First-principles data

Sc2SeTe2 (Cm) by LDA (remark: doubtful) → density of states within about 0.2 eV of the Fermi energy 0.242 states/eV per atom
Cd6SeS2Te3 (P31m) by PBE → calculated density 5.304 g/cc, mean nearest-neighbour distance 2.657 Å, cell parameter a 7.712 Å, c 7.296 Å, ⟨dNN⟩ (Cd site, 4-fold coordination) 2.734 Å
AuScO2 (P6_3/mmc), +3% equibiaxial strain in (0001), other strain components zero by revPBE → computed VBM–CBM gap 1.90 eV
HfZrSi2O8 (C222) by PBEsol → formation enthalpy -3.09 eV per atom
Ge2SSe, isolated sheet, biaxially strained in plane by +2% by PBEsol → CBM depth below vacuum 3.50 eV
A15 Ti3Ir, (111)-plane biaxial strain: -1% by r2SCAN → density of states within about 0.2 eV of the Fermi energy 1.179 states/eV per atom, strain energy -0.829 meV per atom, direction-averaged in-plane stress σip (positive for tension) -0.396 GPa
HfZr3O8 (P-4m2), (001)-plane biaxial strain: -2.4% by PBEsol → electron effective mass 0.90 m_e
Al2SeS (P2_1/m) by GW (G0W0@PBE) → computed minimum direct band gap 2.712 eV
KNbSe2 (P63/mmc), -1% biaxial strain in the (0001) plane by PBE → V/N 22.9 Å³/atom [lab value: unstrained KNbSe2 (P63/mmc): volume = 22.34 Å³/atom (diffraction)]
Ni2Sn (P6_3/mmc) by revTPSS → formation enthalpy -0.23 eV per atom
Fe2AlB2 (Cmmm), +1.6% equibiaxial strain in (001), other strain components zero by MACE-MPA-0 (machine-learned potential) → strain energy 6.473 meV per atom, direction-averaged in-plane stress σip (positive for tension) 7.064 GPa
SnGeO2 (R-3m) by MACE-MPA-0 (machine-learned potential) → V/N 15.3 Å³/atom
InAu3O2 (Pmma) by SCAN → computed VBM–CBM gap 0.00 eV
monoclinic Cu2GeS3, (001)-plane biaxial strain: -1% by CHGNet 0.3.0 (machine-learned potential) → V/N 18.6 Å³/atom
Si5CGe4 (R3m), under uniaxial strain of -2% in the [0001] direction by r2SCAN → mean ε_trans 0.370 %
MgCdSc4O8 (F-43m) by MACE-MPA-0 (machine-learned potential) → K0 134 GPa
perovskite BaSnO3 by PBEsol (remark: doubtful) → harmonic mean of the directional hole effective masses 0.971 m_e
ZrTiSe4 (P2/c) by HSE06 (remark: doubtful: the step to a band edge, which was taken from another method's bands, may not hold here) → computed VBM–CBM gap 0.00 eV
AuGaTe2 (P4/nmm), -1.5% biaxial strain in the (001) plane by PBE → V/N 24.3 Å³/atom
As2Te3, isolated sheet, biaxially strained in plane by +0.8% by PBEsol → strain energy 0.750 meV per atom, average in-plane stress (tensile positive) 0.398 N/m
ZnCuRh4O8 (F-43m), (111)-plane biaxial strain: -3.6% by PBEsol → density of states within about 0.4 eV of the Fermi energy 0.392 states/eV per atom
TaTe2 (Cmce), fixed ReTe2 cell by PBE+D3(BJ) → density of states within about 0.4 eV of the Fermi energy 0.598 states/eV per atom
LaEuAl8 (Cmmm) by PBE → net magnetization 0.70 μ_B/atom
WMoS3Se (Cm), +6.75% shear strain between [001] and [010] by PBE0@PBE → computed VBM–CBM gap 2.13 eV
BaPbHf2O6 (P4/mmm) by PBEsol → formation enthalpy -3.06 eV per atom
SnGeF8, isolated sheet by PBE → ionisation energy 10.66 eV
W3S4Se2, isolated sheet, uniaxially strained by +3% along a shortest lattice vector, transverse dimensions unchanged by PET-OMAD-S (machine-learned potential) → strain energy 11.21 meV per atom, 2D uniaxial stress σ (positive in tension) 3.952 N/m
Bi4Nb2Te5Se (P3m1) by PBE+D3(BJ) → density of states within about 0.4 eV of the Fermi energy 0.607 states/eV per atom
Pb3Zr2Se7 (I4/mmm) by PBEsol → formation enthalpy -0.67 eV per atom
SiC (Cm), +1.6% uniaxial strain along [010], other dimensions held by PBEsol → density of states within about 0.2 eV of the Fermi energy 0.208 states/eV per atom, strain energy 1.866 meV per atom, σ (uniaxial, tension positive) 4.356 GPa
HfTiSi4 (Amm2), -1.5% uniaxial strain along [100] by PET-OMAD-S (machine-learned potential) → V/N 14.8 Å³/atom
Hf2Al3C4 (P6_3/mmc), strained +1.8% in shear between [0001] and [1-100] by MACE-MPA-0 (machine-learned potential) → strain energy 1.589 meV per atom, shear component of the stress tensor 2.382 GPa